First-principles data

Formula, Space group, Method, Result, experiment
strontium iron molybdate, P2_1/c, r²SCAN+U, iron site moment 3.94 μ_B; molybdenum site moment -0.45 μ_B, -
BaPdO2, Cmcm, DFT-r2SCAN, "bulk-to-shear modulus ratio 2.91; longitudinal acoustic velocity 4.35 km/s; shear-wave speed cs 2.11 km/s; mean sound speed 2.38 km/s; characteristic Debye temperature Θ 265 K; κph,min 0.67 W m⁻¹ K⁻¹", -
Y8Ge3SbTe4, R-3m, r²SCAN+rVV10, "absorption cross section per particle volume (C_abs/V) for a small sphere immersed in water, 400 to 700 nm 14 μm²/μm³; absorption cross section per particle volume (C_abs/V) for a small sphere immersed in water, 700 to 1350 nm 3.8 μm²/μm³", -
Sr2MgTeO6, C2/m, DFT-r2SCAN, ΔE(VB1–VB2) 0.02 eV, -
PdSbO4, Cmmm, DFT-r2SCAN, Pd 4d orbital occupancy per atom 8.1; DOS-weighted average of E − EF over occupied Pd 4d states -3.86 eV; Sb 5s orbital occupancy per atom 0.8; DOS-weighted average of E − EF over occupied Sb 5s states -9.91 eV; Sb 5p orbital occupancy per atom 1.1; DOS-weighted average of E − EF over occupied Sb 5p states -6.62 eV, -
Ca2RhCuN, P4/mmm, DFT-r2SCAN, resistivity–mean free path product along the worst axis 39.5 ×10⁻¹⁶ Ω m², -
β-ZrNiH, Cmcm, DFT-r2SCAN, mean atomic volume 11 Å³/atom, volume = 11.76 Å³/atom (diffraction)
LaIrIn3, Pnma, DFT-r2SCAN, mean atomic volume 24 Å³/atom, -
MgPd4Pt3, C2/m, DFT-r2SCAN, plasma energy ħω_p 3.44 eV; √⟨v_F²⟩ 2.27 ×10⁵ m/s; ρ0λ product 11.4 ×10⁻¹⁶ Ω m²; minimum plasma energy ħω_p 3.15 eV; maximum plasma energy ħω_p 3.68 eV; resistivity scaling figure of merit ρλ for the best axis 10.5 ×10⁻¹⁶ Ω m², -
Ca5La, P-62m, DFT-r2SCAN, electron population outside the atomic regions per formula unit 0.15, -
Cs2SrP4O12, I-4, DFT-r2SCAN, electric field gradient Vzz at Cs -8.21 ×10²¹ V/m²; EFG asymmetry parameter η at the Cs site 0.23; size of the Cs NMR quadrupolar coupling CQ 0.681 MHz; maximum cesium nuclear quadrupole resonance (NQR) frequency 0.145 MHz; electric field gradient Vzz at Sr -2.48 ×10²¹ V/m²; EFG asymmetry parameter η at the Sr site 0.00, -
YScRu4, F-43m, DFT-r2SCAN, "unscreened plasma energy of the conduction electrons 4.08 eV; lowest plasmon frequency 10.27 eV; plasmonic FOM (−Re ε/Im ε) at 633 nm 0.53; percentage of solar radiation absorbed by an opaque slab 29 %; light transmittance τv of a 10 nm layer 9 %; mean ε2 over 800–2500 nm (interband only, no Drude term) 59", -
RbBeAsO4, Pna2_1, DFT-r2SCAN, Rb 4p orbital occupancy per atom 6.0; occupied Rb 4p band center relative to the valence band maximum -8.41 eV; As 4s orbital occupancy per atom 0.5; occupied As 4s band center relative to the valence band maximum -8.50 eV; As 4p orbital occupancy per atom 1.2; occupied As 4p band center relative to the valence band maximum -4.70 eV, -
LiSrIBr2, P2_1/m, r²SCAN+rVV10, E_above_hull 72 meV/atom; atomization energy per atom 3.55 eV atom⁻¹; density ρ 3.55 g/cm^3; E_form (SOC) -1.942 eV atom⁻¹, -
Sr2PtScO6, Fm-3m, DFT-r2SCAN, platinum site moment 0.32 μ_B; oxygen site moment 0.09 μ_B, -
Y2Mg, Pnma, DFT-r2SCAN, average Y Bader charge 0.75 e; average Mg Bader charge -1.51 e, -
Sr4Hf3O10, Cmce, DFT-r2SCAN, CBM effective mass 0.87 mₑ, -
Zn2CoBr6, Ibam, r²SCAN+U+rVV10, net spin moment 0.0 Bohr magnetons per atom, -
Y4Au3Si, Pmm2, DFT-r2SCAN, resistivity–mean free path product along the worst axis 116 ×10⁻¹⁶ Ω m², -
ScAuZn11, C2/m, DFT-r2SCAN, L* 82; a* 3; b* coordinate in CIELAB colour space -4; chroma C* 5, -
Li2NiP2, P4/mbm, DFT-r2SCAN, imaginary dielectric function ε2 (interband only) at 0.5 eV 9.6; imaginary dielectric function ε2 (interband only) at 0.75 eV 3.5; imaginary dielectric function ε2 (interband only) at 1 eV 2.9; imaginary dielectric function ε2 (interband only) at 1.25 eV 2.6; imaginary dielectric function ε2 (interband only) at 1.5 eV 2.7; imaginary dielectric function ε2 (interband only) at 2 eV 3.8, -
SrAg3Au9, C2/m, DFT-r2SCAN, mean atoms-in-molecules (AIM) basin volume for Sr 18.2 Å³; mean atoms-in-molecules (AIM) basin volume for Ag 15.9 Å³; mean atoms-in-molecules (AIM) basin volume for Au 20.6 Å³, -
Ca2Mg3In5, Ibam, DFT-r2SCAN, electric field gradient Vzz at Ca 1.25 ×10²¹ V/m²; EFG asymmetry parameter η at the Ca site 0.16; size of the Ca NMR quadrupolar coupling CQ 1.23 MHz; maximum calcium nuclear quadrupole resonance (NQR) frequency 0.264 MHz, -
lacunar spinel GaMo4S8, F-43m, DFT-r2SCAN, CBM effective mass 9.80 mₑ, -
Ba2Cu2SbO6, C2/m, r²SCAN+U, formation enthalpy -1.9 eV atom⁻¹, -
PbZnCl4, I4_1/amd, r²SCAN+rVV10, calculated band gap Eg 4.4 eV, -
LiLaW2O8, P-1, DFT-r2SCAN, ΔE(VB1–VB2) 0.00 eV, -
NbSe2S, P2_1/m, r²SCAN+rVV10, orbital-resolved DOS at EF for Nb 4d (eV⁻¹ per Nb atom) 0.57; orbital-resolved DOS at EF for Se 4p (eV⁻¹ per Se atom) 0.22; orbital-resolved DOS at EF for S 3p (eV⁻¹ per S atom) 0.088, -
Pd7Pt5, C2/m, DFT-r2SCAN, real relative permittivity (n² − k²) at 633 nm -22; imaginary part of the dielectric function at 633 nm 17, -
HfI2Cl2, P2/c, r²SCAN+rVV10, conduction-band effective mass at 16° from [101] 2.2 mₑ; effective electron mass in the b direction 3.8 mₑ; conduction-band effective mass at 14° from [10−1] 4.2 mₑ, -
WMnAl2, P4mm, DFT-r2SCAN, plasma energy ħω_p 3.04 eV; √⟨v_F²⟩ 4.42 ×10⁵ m/s; ρ0λ product 23.9 ×10⁻¹⁶ Ω m²; minimum plasma energy ħω_p 1.71 eV; maximum plasma energy ħω_p 3.52 eV; resistivity scaling figure of merit ρλ for the best axis 18.0 ×10⁻¹⁶ Ω m², -
Na2CdRhF8, Cmmm, DFT-r2SCAN, average Na Bader charge 0.91 e; average Cd Bader charge 1.49 e; average Rh Bader charge 2.03 e; average F Bader charge -0.67 e, -